Computed values

Crystal & Symmetry & System & expt. & Method & Result \\
\hline
(0001)-oriented ordered Ga1.25Al1.75O4 surface & P63/mmc, no. 194 & - & - & r²SCAN & surface energy 0.85 J/m² \\
Hf7CeO16 & P1, no. 1 & - & - & r²SCAN & lattice thermal conductivity in its best direction at 300 K by the Boltzmann equation in r2SCAN 6.45 W/(m K) \\
lutetium oxyselenide & P-3m1, no. 164 & - & - & r²SCAN & electronic permittivity by r2SCAN 5.27 \\
(10-10)-oriented Ga2Mn6Ba3KAs8 surface & P-3m1, no. 164 & - & - & r²SCAN & surface energy 0.68 J/m² \\
NbMg2LaN4 & I-42m, no. 121 & - & - & r²SCAN & formation energy -1.28 eV per atom \\
(110)-oriented PtSbSe surface & P213, no. 198 & - & - & DFT-LDA & surface energy 0.84 J/m² \\
BiRb2SbF8 & P21, no. 4 & - & - & r²SCAN & shear modulus 15 GPa; Young's modulus 39 GPa \\
rock-salt tin monophosphide & Fm-3m, no. 225 & - & - & G0W0 from r²SCAN & lifetime of electrons at 2 eV by G0W0 13.7 fs; inelastic mean free path of electrons at 2 eV by G0W0 15.3 nm; inelastic mean free path of electrons at 5 eV by G0W0 3.1 nm; lifetime of holes at 2 eV by G0W0 12.4 fs; inelastic mean free path of holes at 2 eV by G0W0 13.1 nm \\
Ti2MnZnO6 & R32, no. 155 & - & - & r²SCAN+U & volume 10.4 Å³ per atom \\
phosphorus & Cmcm, no. 63 & NSP calculation & P (Cmce): volume = 19.03 Å³/atom (293 K, diffraction) & HSEsol & volume 21.6 Å³ per atom \\
lutetium titanate & C2/m, no. 12 & - & - & HSE & theoretical band gap 5.61 eV \\
Ga2InRu & P42/mnm, no. 136 & - & - & HSE & theoretical band gap 0.00 eV \\